Simulation summary

compound & symmetry & system & functional & remark & top optical phonon [cm⁻¹] & measured \\
\hline
Ru$_{3}$VO$_{8}$ & Immm & - & PBEsol & without LO-TO splitting & 811 & - \\
VP$_{4}$ & C2/c & - & PET-OMat-S (machine-learned potential) & without LO-TO splitting & 466 & - \\
Zn$_{2}$HgCdSe$_{4}$ & P3m1 & pressure: 4 GPa & PBEsol & without LO-TO splitting & 245 & - \\
CdMgGe$_{2}$As$_{4}$ & I-4 & pressure: 1 GPa & PET-OMat-S (machine-learned potential) & without LO-TO splitting & 287 & - \\
Ga$_{2}$InLuN$_{4}$ & P3m1 & - & PBEsol & without LO-TO splitting & 665 & - \\
KLi5Bi2 & P3m1 & - & PBEsol & without LO-TO splitting & 419 & - \\
Hg$_{3}$S$_{2}$Se & C2/c & - & r²SCAN & without LO-TO splitting & 350 & - \\
BiTl$_{3}$S$_{4}$ & I4/mmm & - & PET-MAD-S 1.6 (machine-learned potential) & without LO-TO splitting & 219 & - \\
TeO$_{2}$ & P4$_{2}$/mbc & - & r2SCAN+D3(BJ) & without LO-TO splitting & 809 & TeO2 (P41212): highest zone-centre phonon = 786 cm⁻¹ (at 85 K, by Raman scattering, on a single crystal) \\
NiScF$_{6}$ & R-3 & pressure: 1.5 GPa & PBEsol & doubtful; without LO-TO splitting & 607 & - \\
PbIrV & F-43m & - & PET-OMat-S (machine-learned potential) & without LO-TO splitting & 160 & - \\
Co$_{3}$Sr$_{2}$Ge & R-3m & - & r²SCAN & doubtful: it relaxed to a cell whose proportions differ from the given one's by over 8%; without LO-TO splitting & 189 & - \\
Al$_{2}$Na$_{2}$OSe$_{3}$ & C2 & - & PBEsol & without LO-TO splitting & 761 & - \\
MgZrZn & P4/nmm & - & PET-MAD-S 1.6 (machine-learned potential) & doubtful: it relaxed to a cell whose proportions differ from the given one's by over 8%; without LO-TO splitting & 253 & - \\
PtCa$_{3}$Sr & Pm-3m & - & PET-OMAD-S (machine-learned potential) & without LO-TO splitting & 218 & - \\
Al$_{2}$Ga$_{2}$PAs$_{3}$ & R3m & using the In$_{2}$Al$_{2}$PAs$_{3}$ cell parameters & SevenNet-0 (machine-learned potential) & without LO-TO splitting & 306 & - \\